Simulation summary

compound & space group & case & method & remark & result & measured \\
\hline
magnesium cadmium tin oxide MgCdSn$_{2}$O$_{6}$ & R3 & uniaxially strained by +4.5% along [0001] & HSE06@PBE & - & computed minimum vertical band gap 3.358 eV & - \\
Cd$_{2}$O$_{5}$Sb$_{2}$ & P-3m1 & - & rev-vdW-DF2 & - & unit-cell parameter a 3.461 angstrom; unit-cell parameter c 12.79 angstrom; theoretical density 6.861 g/cc; nearest-neighbor distance averaged over all atoms 2.306 angstrom & - \\
ZrSiC2 & P63mc & +2% biaxial strain in the (0001) plane & HSE06 & - & computed E$_{g}$ 1.6 eV & - \\
TaW intermetallic & P4/mmm & - & PBEsol & - & mean atomic volume 17 Å³/atom & - \\
GeN$_{4}$SiSn & Pm & uniaxially strained by -0.5% along [100] & PBE+D3(BJ) & doubtful & reciprocal of the direction-averaged inverse hole effective mass 3.590 m_e & - \\
ScAlO3 & Pm-3m & - & LDA & - & electron band mass 0.57 m_e & - \\
SnGe2SiO8 & Pm & -3% uniaxial strain along [010] & rigid-ion Morse (force field) & - & strain-induced change in total energy 10.77 meV per atom; uniaxial tensile stress (negative in compression) -12.07 GPa & - \\
As$_{2}$B$_{2}$GaSb & P3m1 & - & LDA & - & Hill-averaged shear modulus G$_{H}$ 73.63 GPa; VRH Young's modulus 177.9 GPa; elastic stiffness coefficient c$_{11}$ 202.8 GPa; elastic stiffness coefficient c$_{12}$ 50.70 GPa; elastic stiffness coefficient c$_{13}$ 42.36 GPa & - \\
C40 TaSi2 & P6422 & +3% uniaxial strain along [1-100], other dimensions held & PBEsol & - & average DOS within approximately ±0.2 eV of the Fermi level 0.358 states/eV per atom; strain-induced change in total energy 14.35 meV per atom; uniaxial tensile stress (negative in compression) 10.24 GPa & - \\
tantalum niobium phosphide TaNb$_{3}$P$_{4}$ & P1 & P1-ordered, unlike-pair fraction 38% & PBE & - & E − E(Cm ordering) 0.057 meV per atom & - \\
MoTiC2 & P-3m1 & - & PBE & - & formation energy -0.3 eV/atom & - \\
rutile MgF2 & P42/mnm & - & PBE+D3(BJ) & - & formation energy -3.6 eV/atom & formation enthalpy -268.4 kcal/mol (single crystal, 298.15 K, reaction calorimetry) \\
NbCo2 & P-3m1 & - & LAK & - & net magnetization 1.1 μB per atom & - \\
GeSb & P6$_{3}$/mmc & - & LDA & doubtful & ΔE relative to the B1 phase 34.98 meV per atom & - \\
AsB$_{4}$P$_{2}$Sb & Pmm2 & uniaxially strained by +1% along [001] & PBEsol & - & mean atomic volume 14 Å³/atom & - \\
protactinium nitride PaN & P6$_{3}$/mmc & - & rev-vdW-DF2 & - & mean atomic volume 15 Å³/atom & - \\
YNbO2Se2 & P-4m2 & - & PBE & without LO-TO splitting & highest optical phonon frequency at Γ 312 cm^-1 & - \\
O$_{2}$Si & I4$_{1}$/amd & biaxially strained by +1.5% in the (100) plane & BKS (force field) & - & strain-induced change in total energy 7.242 meV per atom; avg. in-plane stress (+ = tension) 9.134 GPa & - \\
Ga$_{2}$SeTe & P-3m1 & - & r²SCAN+D3(BJ) & - & electron band mass 0.33 m_e & - \\
ScCu2InO4 & C2/m & +2% biaxial strain in the (010) plane & r²SCAN & - & strain-induced change in total energy 9.510 meV per atom; avg. in-plane stress (+ = tension) 5.851 GPa & - \\
TiSnTeSSe2 & - & sheet, +0.5% biaxial strain in its plane & HSE06 & doubtful: the step to a band edge, which was taken from another method's bands, may not hold here & IP 5.9 eV & - \\
C$_{2}$SiTi & P6$_{3}$mc & under 4 GPa & PBE & - & unit-cell parameter a 3.217 angstrom; unit-cell parameter c 10.32 angstrom; theoretical density 3.588 g/cc; nearest-neighbor distance averaged over all atoms 1.912 angstrom; minimum first-shell distance around C 1.874 angstrom; maximum distance from C to its first-shell neighbors 2.104 angstrom & - \\
hafnium oxide HfO$_{2}$ & P-3m1 & - & rev-vdW-DF2 & - & mean atomic volume 14 Å³/atom & HfO2 (P21/c): volume 11.53 Å³/atom (diffraction) \\
V3PdZn8 & P4/mmm & - & MACE-MPA-0 (machine-learned potential) & not the ground state & bulk modulus K 122 GPa & - \\
RuCo$_{2}$Cu intermetallic & Cm & biaxially strained by -1.5% in the (100) plane & SevenNet-0 (machine-learned potential) & - & strain-induced change in total energy 5.076 meV per atom; avg. in-plane stress (+ = tension) -4.763 GPa & - \\
MoSeTe & R3m & +2.4% biaxial strain in the (0001) plane & PBE+D3(BJ) & - & strain along the (0001) plane normal -1.563 % & - \\
calcite-type CNiO$_{3}$ & - & (0001) plane strained biaxially by +1%, remaining dimensions unchanged & SevenNet-0 (machine-learned potential) & - & strain-induced change in total energy 2.117 meV per atom; avg. in-plane stress (+ = tension) 3.595 GPa & - \\
Li$_{3}$Mg intermetallic & Fm-3m & - & LDA & - & average DOS within approximately ±0.2 eV of the Fermi level 0.527 states/eV per atom; average v$_{F}$ 7.289 10⁵ m/s; Hill-averaged shear modulus G$_{H}$ 7.10 GPa; VRH Young's modulus 19.15 GPa; elastic stiffness coefficient c$_{11}$ 23.29 GPa; elastic stiffness coefficient c$_{12}$ 19.89 GPa & - \\
Heusler Fe$_{2}$SnTi & Fm-3m & biaxially strained by -0.8% in the (001) plane & PBEsol & without LO-TO splitting & highest optical phonon frequency at Γ 280 cm^-1 & - \\
Ge$_{5}$Si$_{4}$Sn & I-4 & uniaxially strained by +1% along [100] & HSE06@PBE & - & computed minimum vertical band gap 1.764 eV & - \\
CoAl & P213 & +2.4% biaxial strain in the (111) plane & PET-OMat-S (machine-learned potential) & - & strain-induced change in total energy 10.14 meV per atom; avg. in-plane stress (+ = tension) 5.405 GPa & - \\
rocksalt MgS & Fm-3m & under 2.5 GPa & r²SCAN+D3(BJ)-ATM & - & computed minimum vertical band gap 5.014 eV & - \\